Computed values

When K2In2S3Te in C2 ((010) in-plane biaxial strain of -1%) is calculated with r2SCAN meta-GGA, the volume per atom is 32 A^3/atom.
When CaGeS2O8 in R-3m is calculated with SCAN (remark: doubtful: it includes the strain energy of another functional's geometry), the E_form is -1.8 eV/atom.
When K2BaIrO4 in I-4m2 ((001) in-plane biaxial strain of +2%) is calculated with r2SCAN meta-GGA, the volume per atom is 18 A^3/atom.
We ran PET-OMat-S (machine-learned potential) on CoRh3Cu4Al8 in Imm2 (+0.75% biaxial strain in the (001) plane) and found that its ΔE vs. the undeformed cell is 1.484 meV atom⁻¹ and its mean biaxial stress (tension positive) is 2.357 GPa.
When calcite-type AlBO3 is calculated with PET-OMAD-S (machine-learned potential), the volume per atom is 8 A^3/atom. When it is measured, the volume is 7.91 Å³/atom (diffraction).
We ran GFN1-xTB (tight binding) on Sn3Si2 in R-3m ((0001) in-plane biaxial strain of -1%) and found that its volume per atom is 28 A^3/atom.
We ran r2SCAN meta-GGA on Y2Mn3OsSi4 in P-4m2 and found that its magnetization M is 0.7 μ_B/atom.
We ran HSE06+D3(BJ) on C2H4N2S2 in P21/c (at 1 GPa) and found that its theoretical smallest valence-to-conduction band gap at the same k-point is 3.279 eV.
When Cu2CdSiTe4 in Fmm2 is calculated with r2SCAN meta-GGA, the volume per atom is 28 A^3/atom.
When MnFePd2 in I4/mmm is calculated with DFT (PBEsol) (remark: not the ground state; doubtful: it relaxed to a cell whose proportions differ from the given one's by over 8%), the density of states N(E) averaged over approximately EF ± 0.2 eV is 0.933 states/eV per atom, the avg. Fermi velocity vF is 2.979 10⁵ m/s, the spin polarization near the Fermi level is -64.61 %, the shear modulus (VRH average) is 67.14 GPa, the VRH Young's modulus is 177.7 GPa and the elastic stiffness constant C11 is 217.8 GPa.
When Mg2Pt9Au in P4/mmm is calculated with DFT (PBEsol), the elastic stiffness constant C33 is 299.5 GPa, the elastic stiffness constant C44 is 89.68 GPa, the ν (Hill average) is 0.349, the isotropic aggregate VP is 4.232 km s⁻¹, the aggregate shear-wave velocity VS is 2.036 km s⁻¹ and the Debye characteristic temperature from elastic data is 275.6 K.
We ran BLYP on Au5Pd in P4/mmm and found that its volume per atom is 19 A^3/atom.